Computed values

According to r²SCAN+U, Cs2InV2F7 in I4/mmm has a computed VBM–CBM gap of 2.00 eV.

At the DFT (r2SCAN) level, monoclinic Li3Mn2NpS6 in C2/m shows a computed VBM–CBM gap of 0.00 eV.

At the hybrid DFT (HSE06) level, Li4Mn3FeO8 in R-3m shows a computed VBM–CBM gap of 1.99 eV.

At the hybrid DFT (HSE06) level, rhombohedral Ag6F12Tc in R-3 shows a computed VBM–CBM gap of 0.00 eV.

At the hybrid DFT (HSE06) level, tetragonal Al4HgMnSe8 in P-4 shows a computed VBM–CBM gap of 2.66 eV.

According to hybrid DFT (HSE06), tetragonal zirconium oxysulfide in P4/nmm has a computed VBM–CBM gap of 1.66 eV.

According to hybrid DFT (HSE06), hexagonal BaCdOS in P63mc has a computed VBM–CBM gap of 3.03 eV.

At the DFT (r2SCAN) level, orthorhombic C3La3W in Cmcm shows a computed VBM–CBM gap of 0.00 eV.

According to hybrid DFT (HSE06), monoclinic BrF2HgRb in P21/m has a computed VBM–CBM gap of 3.70 eV.

According to r²SCAN+rVV10, Na2CdGe2Se6 in Cc has a computed VBM–CBM gap of 1.91 eV.

According to hybrid DFT (HSE06), cubic CmS in Fm-3m has a computed VBM–CBM gap of 0.00 eV.

According to DFT (r2SCAN), orthorhombic Fe2NiRh in Cmmm has a computed VBM–CBM gap of 0.00 eV.

At the hybrid DFT (HSE06) level, Ba2LuNbO6 in Fm-3m shows a computed VBM–CBM gap of 4.53 eV.

According to hybrid DFT (HSE06), NiWO4 in P2/c has a computed VBM–CBM gap of 3.98 eV. When it is measured, the band gap is 3.0 eV (monoclinic wolframite, powder, 300 K, optical absorption).

According to r²SCAN+rVV10, orthorhombic Br2Cl4OsRb2 in Fmmm has a computed VBM–CBM gap of 0.30 eV.

At the r²SCAN+rVV10 level, triclinic C16H13NO in P-1 shows a computed VBM–CBM gap of 1.85 eV.

At the r²SCAN+U level, monoclinic BaF5Fe in C2/c shows a computed VBM–CBM gap of 3.60 eV.

At the r²SCAN+rVV10 level, tetragonal CuSb2Sr in P4/nmm shows a computed VBM–CBM gap of 0.00 eV.

At the DFT (r2SCAN) level, monoclinic CuY3Zn3 in C2/m shows a computed VBM–CBM gap of 0.00 eV.

At the hybrid DFT (HSE06) level, triclinic lithium ditungstate in P-1 shows a computed VBM–CBM gap of 5.13 eV. As measured, it has a band gap of 4.03 eV (powder, UV-Vis diffuse reflectance).

At the DFT (r2SCAN) level, orthorhombic Mn3Si12V17 in Amm2 shows a computed VBM–CBM gap of 0.00 eV.

According to r²SCAN+rVV10, Na3SnAs3 in Cm has a computed VBM–CBM gap of 0.00 eV.

According to hybrid DFT (HSE06), monoclinic lanthanum yttrium sulfide in P21/m has a computed VBM–CBM gap of 1.54 eV. Experiment gives it a band gap of 2.0 eV (at an unstated temperature).

According to DFT (r2SCAN), monoclinic Ca3EuI2N2 in Pm has a computed VBM–CBM gap of 0.29 eV.

According to hybrid DFT (HSE06), trigonal AgPt2Te3 in P-3m1 has a computed VBM–CBM gap of 0.00 eV.

According to hybrid DFT (HSE06), YCu3O2(SeO3)2Cl in Pmmn has a computed VBM–CBM gap of 3.36 eV.

According to DFT (r2SCAN), tetragonal Cu3La5 in P4/mmm has a computed VBM–CBM gap of 0.00 eV.

According to hybrid DFT (HSE06), orthorhombic europium(II) hydride in Pnma has a computed VBM–CBM gap of 1.74 eV. When it is measured, the band gap is 1.85 eV (optical absorption).

According to hybrid DFT (HSE06), triclinic C15H9NO4 in P-1 has a computed VBM–CBM gap of 2.32 eV.

According to hybrid DFT (HSE06), monoclinic Br4CsHgTl in P21/m has a computed VBM–CBM gap of 3.38 eV.

According to hybrid DFT (HSE06), rhombohedral Cs2O12ScW3 in R-3m has a computed VBM–CBM gap of 0.00 eV.

At the hybrid DFT (HSE06) level, K2SrP2O7 in P21/c shows a computed VBM–CBM gap of 6.70 eV.